When HfNi₂Sb in No. 194 is calculated with DFT-PBEsol, the volume is 15.3 Å³ per atom. When Ge₃Si₂C₃ in No. 156 is calculated with PET-OMat-S (machine-learned potential), the volume is 13.8 Å³ per atom. We ran rVV10 on 2H-tungsten ditelluride in No. 194 and found that its volume is 26.6 Å³ per atom. When NiRu3Si8 in Pm-3m is calculated with DFT-PBE, the volume is 14.7 Å³ per atom. When aluminum fluoride (AlF₃) in No. 221 is calculated with DFT-PBEsol, the volume is 11.9 Å³ per atom. As measured, AlF3 (R-3c) has a volume of 10.90 Å³/atom (diffraction). We ran RPBE on CdO in F-43m and found that its volume is 17.3 Å³ per atom. In experiments on CdO (Fm-3m), the volume is 12.94 Å³/atom (diffraction). We ran DFT-PBE on molybdenum (Mo) in No. 229 and found that its volume is 15.8 Å³ per atom. Experiment gives it a volume of 15.59 Å³/atom (diffraction). When Al₂B₂P₃N in No. 156 is calculated with DFT-PBE, the volume is 13.7 Å³ per atom. We ran PET-OMAD-S (machine-learned potential) on Cd₈S₄TeSe₃ in No. 156 and found that its volume is 27.1 Å³ per atom. When MgZnO2 in Cm is calculated with optB88-vdW, the volume is 12.3 Å³ per atom. When tantalum (Ta) in No. 229 is calculated with DFT-PBEsol, the volume is 17.7 Å³ per atom. As measured, Ta (Im-3m) has a volume of 18.06 Å³/atom (diffraction). We ran DFT-PBEsol on Sr₄AlGa₃Si₄H₄ in No. 156 and found that its volume is 18.2 Å³ per atom. We ran PBE+D3(BJ) on HfSnS₂Te₂ in No. 6 and found that its volume is 27.1 Å³ per atom. When In₂SiGeO₇ in No. 8 is calculated with MACE-MPA-0 (machine-learned potential), the volume is 12.9 Å³ per atom. We ran DFT (r2SCAN) on KSrCl₃ in No. 127 and found that its volume is 33.1 Å³ per atom. We ran CHGNet 0.3.0 (machine-learned potential) on MnBiFeRuO₆ in No. 146 (remark: not the ground state) and found that its volume is 12.0 Å³ per atom. When SrCaPCl in No. 123 is calculated with DFT-PBEsol, the volume is 26.1 Å³ per atom. We ran DFT (LDA) on In₃GaSe₅S in No. 1 and found that its volume is 23.4 Å³ per atom. When In₂Al₂As₃Sb in No. 38 is calculated with DFT (r2SCAN), the volume is 27.0 Å³ per atom. When ScInO₃ in No. 161 is calculated with DFT-PBE, the volume is 12.5 Å³ per atom. When zinc-blende CdS in F-43m is calculated with r2SCAN+D3(BJ), the volume is 25.0 Å³ per atom. As measured, it has a volume of 24.81 Å³/atom (diffraction). We ran Tersoff (force field) on Si2C in Imm2 and found that its volume is 12.6 Å³ per atom. When Sn₂Mo₂Se₇S in No. 6 is calculated with PBE+D3(BJ), the volume is 22.4 Å³ per atom. When InAl3As4 in Cm is calculated with PET-OMat-S+D3(BJ) (machine-learned potential), the volume is 24.1 Å³ per atom. We ran DFT-PBEsol on Ti₂SiGe₃ in No. 5 and found that its volume is 15.1 Å³ per atom. When TeSe in No. 5 is calculated with DFT-PBE, the volume is 31.4 Å³ per atom. We ran DFT-PBEsol on Hf₃GeO₈ in No. 12 and found that its volume is 11.6 Å³ per atom. We ran r2SCAN+D3(BJ)-ATM on GeSi₂O₆ in No. 5 and found that its volume is 12.7 Å³ per atom. We ran PET-OMat-S (machine-learned potential) on CoNiCu in No. 44 and found that its volume is 11.1 Å³ per atom. When WCr₂Si₆ in No. 21 is calculated with PET-OMat-S (machine-learned potential), the volume is 12.5 Å³ per atom. When InGa₃Sb₄ in No. 160 is calculated with DFT-PBE, the volume is 31.6 Å³ per atom. When Bi₂PCl₂I in No. 31 is calculated with SevenNet-l3i5+D3(BJ) (machine-learned potential), the volume is 30.7 Å³ per atom.